{"formula": "NaLiTaNbO6", "sg": "#146", "case": "+2.4% (0001) biaxial strain", "xc": "HSE06@PBE", "calculated band gap [eV]": 4.96}
{"formula": "AlB3N4", "sg": "#6", "case": "shear strain of +5.4% between the [100] and [010] directions", "xc": "PBE0@PBE", "calculated band gap [eV]": 4.90}
{"formula": "GaAl3O6", "sg": "R-3", "case": "R-3 order with 50% unlike pairs", "xc": "PW91", "calculated band gap [eV]": 4.92, "lab value": "GaAl3O6 (alloy, R-3c): band gap = 7.88 eV (film, XPS energy-loss onset)"}
{"formula": "In3PAs2", "sg": "#119", "case": "+3% equibiaxial strain in (001), other strain components zero", "xc": "PBEsol", "calculated band gap [eV]": 0.00, "lab value": "unstrained In3PAs2 (alloy, F-43m): band gap = 0.7 eV (0 K, transmission edge and photoluminescence)"}
{"formula": "ordered Hf0.5Zr0.5O2", "sg": "#115", "xc": "HSE06@PBE", "calculated band gap [eV]": 6.29}
{"formula": "RuIn3", "sg": "#136", "case": "uniaxial [001] strain of +3%, laterally clamped", "xc": "revPBE", "calculated band gap [eV]": 0.32}
{"formula": "ordered Hf0.75Zr0.25O2", "sg": "#15", "xc": "LDA", "calculated band gap [eV]": 4.34}
{"formula": "C40 CrSi2", "case": "[0001] axis strained uniaxially by -1.2%", "xc": "PBEsol", "calculated band gap [eV]": 0.32, "lab value": "unstrained CrSi2 (C40, P6222): band gap = 0.35 eV (single crystal)"}
{"formula": "Hf2Zr2CN2", "sg": "#160", "case": "+0.75% (0001) biaxial strain", "xc": "PW91", "calculated band gap [eV]": 0.00}
{"formula": "ScGa2In3N6", "sg": "#12", "case": "uniaxial [001] strain of +3%, laterally clamped", "xc": "mBJ", "calculated band gap [eV]": 1.84}
{"formula": "orthorhombic perovskite BaPbO3", "case": "[100] axis strained uniaxially by -0.5%", "xc": "HSE06@PBE", "calculated band gap [eV]": 0.49}
{"formula": "PbZnSe2", "case": "two-dimensional (2D) nanosheet, biaxial strain ε_∥ = +4.5%", "xc": "GLLB-SC", "calculated band gap [eV]": 0.78}
{"formula": "MgCdSiGeO6", "sg": "R3", "xc": "r2SCAN", "calculated band gap [eV]": 3.47}
{"formula": "Ca2AlTaO6", "sg": "P4/mmm", "xc": "PBE0", "calculated band gap [eV]": 3.76}
{"formula": "CuPt-ordered Ga2PAs", "sg": "R3m", "xc": "PBEsol", "calculated band gap [eV]": 0.96, "lab value": "Ga2PAs (alloy, F-43m): band gap = 2.0 eV (300 K)"}
{"formula": "AlTaO4", "sg": "#119", "case": "-2% (001) biaxial strain", "xc": "PBE0@PBE", "calculated band gap [eV]": 4.81}